DFT results

ordered In0.5Al0.5As (space group Ima2), neutral vacancy on the Al sublattice (site 2 of 2), 32 atoms per supercell
functional: GGA-PBE
remark: doubtful: the moment doesn't fit the electron count, so bands are partly filled on this k-mesh
theoretical largest spacing between adjacent energy levels near the Fermi level: 0.339 eV
theoretical E_gap (HOMO-LUMO): 0.000 eV

ordered K0.25Na0.75I (space group Pm-3m), substitutional Se impurity at the I site (next to 6 Na), on 1 of 16 sublattice sites
functional: HSE06+D3(BJ)
remark: doubtful: differences from other cells or methods may come from unequal k-meshes, smearings or other settings
theoretical largest spacing between adjacent energy levels near the Fermi level: 2.825 eV
theoretical E_gap (HOMO-LUMO): 1.387 eV

In2AlN3 (space group P3m1), substitutional Ga impurity at the Al site (site 2 of 2), on 1 of 6 sublattice sites
functional: PBE0@PBE
theoretical largest spacing between adjacent energy levels near the Fermi level: 1.724 eV
theoretical E_gap (HOMO-LUMO): 1.724 eV

Na5ReO6 (space group C2/m), neutral O vacancy (site 1 of 2), 36-atom cell
functional: LAK
theoretical largest spacing between adjacent energy levels near the Fermi level: 1.900 eV
theoretical E_gap (HOMO-LUMO): 0.020 eV

Li7TaO6 (space group R3), substitutional N impurity at the O site (6-fold site), 16.7% N doping
functional: HSE06@PBE
theoretical largest spacing between adjacent energy levels near the Fermi level: 2.804 eV
theoretical E_gap (HOMO-LUMO): 2.055 eV
total magnetic moment per cell: 1 Bohr magnetons
highest spin magnetic moment among all atomic sites: 0.262 Bohr magnetons

Y2TaNbO8 (space group P2), N substituting for O (site 3 of 4), 6.25% N
functional: GGA-PBEsol
theoretical largest spacing between adjacent energy levels near the Fermi level: 2.561 eV
theoretical E_gap (HOMO-LUMO): 0.394 eV

LaYTa2O8 (space group C2), neutral vacancy on the O sublattice (site 1 of 4), 24 atoms per supercell
functional: GGA-PBEsol
theoretical largest spacing between adjacent energy levels near the Fermi level: 2.423 eV
theoretical E_gap (HOMO-LUMO): 1.252 eV

ordered WSSe0.5Te0.5 (space group P3m1), neutral vacancy on the Te sublattice, 24 atoms per supercell
functional: r²SCAN+rVV10
theoretical largest spacing between adjacent energy levels near the Fermi level: 0.315 eV
theoretical E_gap (HOMO-LUMO): 0.315 eV

In2GaN3 (space group P3m1)
functional: r²SCAN
theoretical largest spacing between adjacent energy levels near the Fermi level: 0.482 eV
theoretical E_gap (HOMO-LUMO): 0.482 eV

ordered Sn0.25Si0.25Ge0.5 (space group P-4m2)
functional: PBE0
theoretical largest spacing between adjacent energy levels near the Fermi level: 1.221 eV
theoretical E_gap (HOMO-LUMO): 1.221 eV

SbSI (space group Pnma), substitutional Sn impurity at the Sb site, on 1 of 8 sublattice sites
functional: PBE+D3(BJ)
remark: doubtful: the moment doesn't fit the electron count, so bands are partly filled on this k-mesh
theoretical largest spacing between adjacent energy levels near the Fermi level: 1.145 eV
theoretical E_gap (HOMO-LUMO): 0.000 eV
experiment: undoped SbSI (Pnma): band gap 1.88 eV

PtS2, two-dimensional crystal
functional: HSE
theoretical largest spacing between adjacent energy levels near the Fermi level: 2.680 eV
theoretical E_gap (HOMO-LUMO): 2.680 eV